DFT results

Compound	Symmetry	Functional	Shear modulus [GPa]	Young's modulus [GPa]	experimental value
AcHf2N3	P-3m1	GGA-PBEsol	146	353	-
TiPt5Si	P4/mmm	r2SCAN meta-GGA	96	254	-
Sr2TaO4	I4/mmm	r2SCAN+rVV10	68	178	-
Rb2AgVSe4	Fddd	r2SCAN+rVV10	8	22	-
Cs2SnTe4	Pnma	GGA-PBEsol	10	26	-
CsAsSeS5	P21/m	r2SCAN+rVV10	6	16	-
KLaMgWO6	Pc	r2SCAN meta-GGA	69	177	-
Pr5Si4	P6/mmm	r2SCAN meta-GGA	43	107	-
Ruddlesden-Popper SrLa2Al2O7	I4/mmm	r2SCAN meta-GGA	97	247	shear modulus = 100 GPa (polycrystal, 88.1% dense, ultrasonic)
Th2Tc3CoSi4	Ccce	r2SCAN meta-GGA	61	161	-
CuAlTe2 (copper aluminum ditelluride)	P21/c	r2SCAN+rVV10	31	77	-
Ba24Zr3RuO31S	Pmm2	r2SCAN meta-GGA	35	91	-
PdAsP	P213	r2SCAN meta-GGA	81	202	-
ordered W0.5Mo0.5O3	P-1	r2SCAN+U+rVV10	50	113	-
La3RhC4	Immm	r2SCAN+rVV10	47	126	-
PbV2O7	R-3c	r2SCAN+U	21	50	-
Sc2TeSe2	Fdd2	r2SCAN+rVV10	33	81	-
LaHfN2	P63/mmc	r2SCAN meta-GGA	88	227	-
Bi23MoSe30S6	Cm	r2SCAN+rVV10	18	46	-
ordered Sn0.125Ge0.5Si0.375	Amm2	r2SCAN+rVV10	54	131	-
Sr2ZnWO6 (strontium zinc tungstate)	P21/c	r2SCAN+rVV10	61	162	-
NdGaGe2O7	P21/c	r2SCAN meta-GGA	62	163	-
Li4Be3ZnSb4	I-42m	r2SCAN meta-GGA	48	113	-
GdBi31O16Se32	P1	r2SCAN+rVV10	22	59	-